Simulation summary

crystal; symmetry; case; method; remark; volume [Å³/atom]; lab value
SiGe; P3m1; at 2 GPa; DFT (PBEsol); -; 21; -
ZrTiN2I2; Pmm2; -; optB88-vdW; -; 23; -
Se3Sn2Te3Ti; P3m1, No. 156; -; optB88-vdW; -; 28; -
rock-salt BrNa; Fm-3m, No. 225; -; PET-OMat-S+D3(BJ) (machine-learned potential); -; 26; volume 26.64 Å³/atom (diffraction)
InGa3P3As; Cm; -3% biaxial strain in the (001) plane; DFT (PBEsol); -; 21; -
Ca4Al6O13 (calcium aluminum oxide); I-43m, No. 217; -1% biaxial strain in the (001) plane; DFT (PBE); -; 15; unstrained Ca4Al6O13 (I-43m): volume 15.12 Å³/atom (diffraction)
TiCuAl2; Imm2; +1.5% uniaxial strain along [010]; DFT (PBE); -; 15; -
3C-CGe; -; -1.5% biaxial strain in the (110) plane; WC; -; 12; -
InGa2P3 (indium gallium phosphide); P3m1, No. 156; +0.5% biaxial strain in the (0001) plane; PBEsol+D3(BJ); -; 22; -
TaNbW2; C2/m; C2/m order with 67% unlike pairs; DFT (PBE); -; 17; -
NiAs-type NiTe; P63/mmc, No. 194; +0.5% biaxial strain in the (0001) plane; MACE-MPA-0 (machine-learned potential); -; 19; unstrained NiTe (P63/mmc): volume 18.15 Å³/atom (diffraction)
Ga5AlAs6 (gallium aluminum arsenide); P3m1, No. 156; +0.8% uniaxial strain along [1-100]; DFT (PBE); -; 24; -
Cu2O; Pn-3m; -1.5% uniaxial strain along [111]; DFT (PBEsol); -; 13; unstrained Cu2O (Pn-3m): volume 12.96 Å³/atom (diffraction)
CaTaO3 (calcium tantalum oxide); Pm-3m, No. 221; +0.75% uniaxial strain along [110]; DFT (PBEsol); -; 13; -
Pb3SeSnTe3; P4/mmm, No. 123; -; GFN1-xTB (tight binding); -; 28; -
ScB3N4; Imm2; -; DFT-LDA; -; 10; -
intermetallic Ru9Rh; P-6m2, No. 187; -2.4% biaxial strain in the (0001) plane; PET-OMat-S (machine-learned potential); -; 13; -
Mg5ZnO6 (magnesium zinc oxide); C2/m, No. 12; -2% biaxial strain in the (001) plane; SevenNet-0 (machine-learned potential); -; 9; -
BaSrHf2S6 (barium strontium hafnium sulfide); P-6m2, No. 187; -; MACE-MPA-0 (machine-learned potential); -; 26; -
ordered Zr0.5Ti0.5O2; I-4m2, No. 119; -0.8% biaxial strain in the (001) plane; rigid-ion Morse (force field); -; 13; -
Ga2TeS; R-3m; -; PET-OMat-S (machine-learned potential); -; 22; -
Cl6NaRb2Sb; Fm-3m, No. 225; -; DFT (PBEsol); -; 30; -
AsCd2I; P-6m2, No. 187; at 2 GPa; MACE-MPA-0 (machine-learned potential); -; 27; -
Li2TaNbO6 (lithium tantalum niobium oxide); Amm2, No. 38; +0.75% biaxial strain in the (100) plane; DFT (PBEsol); -; 14; -
NaO2 (sodium oxide); P42/mnm, No. 136; -; CHGNet 0.3.0 (machine-learned potential); -; 14; NaO2 (Pnnm): volume 13.53 Å³/atom (diffraction)
Bi3InN4; I4/mmm; -; DFT (PBEsol); -; 16; -
cubic double perovskite CrO6ReSr2; -; -; DFT (PBE); doubtful; 12; -
intermetallic MoRh; P-6m2, No. 187; -; PET-OMat-S (machine-learned potential); -; 15; -
Ba3PbTa2O9 (barium lead tantalum oxide); P-3m1, No. 164; -; DFT (PBEsol); -; 16; -
NaNbN2; R-3m; +1% biaxial strain in the (0001) plane; PET-MAD-S 1.6 (machine-learned potential); -; 12; -
Nb2Se5 (niobium selenide); Pmmn, No. 59; -; SevenNet-0 (machine-learned potential); -; 30; -
intermetallic BaMg2Bi2; P-3m1, No. 164; -; rev-vdW-DF2; -; 36; volume 33.63 Å³/atom (diffraction)